DFT results

crystal & space group & case & experiment & functional & remark & result \\
\hline
ordered CdS$_{0.2}$Te$_{0.8}$ & Cm, No. 8 & - & - & PW91 & - & directional harmonic mean hole mass ⟨1/m$_{h}$*⟩⁻¹ 0.150 m_e \\
CdI2-type magnesium iodide & - & - & volume 34.18 Å³/atom (150 K, diffraction) & PBE+D3(BJ) & - & V/N 33.5 Å³/atom \\
trigonal Mg3SSeTe (11-20) surface & P3m1 & 4.2 Å thick layer & - & HSE06@PBE & - & E$_{vac}$ − E$_{CBM}$ 2.91 eV \\
NiCu$_{6}$ (100) & C2/m, No. 12 & 8.4 Å thick film & - & WC & doubtful: it includes the strain energy of another functional's geometry & surface energy 1.80 J/m2 \\
ordered Mg$_{0.5}$Zn$_{0.5}$O & R$\bar{3}$m, No. 166 & neutral vacancy on the Mg sublattice, vs. pure elements, 28 atoms/cell & - & PET-OMat-S (machine-learned potential) & - & formation energy E$_{f}$ 6.89 eV \\
G-phase MnAl$_{12}$ (001) & - & 11.1 Å thick film & - & MACE-MPA-0 (machine-learned potential) & - & surface energy 1.12 J/m2 \\
YRh$_{2}$ & Fd$\bar{3}$m, No. 227 & neutral vacancy on the Y sublattice, 24-atom supercell, Rh-rich conditions & - & PBE & doubtful: it includes the strain energy of another functional's geometry & formation energy E$_{f}$ 0.52 eV \\
MgCdZn$_{2}$O$_{4}$ & P3m1, No. 156 & - & - & MACE-MPA-0 (machine-learned potential) & without LO-TO splitting & top zone-centre optical mode 560 cm⁻¹ \\
wolframite-type manganese molybdate & - & - & - & PBE & not the ground state & maximum site-projected spin moment 3.862 Bohr magnetons \\
Mg4ZnO5 & Immm & - & - & PBE & - & conduction-band effective mass 0.32 m_e \\
rhombohedral lanthanum aluminate & R$\bar{3}$c, No. 167 & - & static permittivity 23 (perovskite) & PBEsol & - & low-frequency dielectric constant 26.6 \\
ordered CdS$_{0.8}$Se$_{0.2}$ (100) & Imm2, No. 44 & 4.2 Å thick film & - & PBEsol & - & E$_{vac}$ − E$_{CBM}$ 3.86 eV \\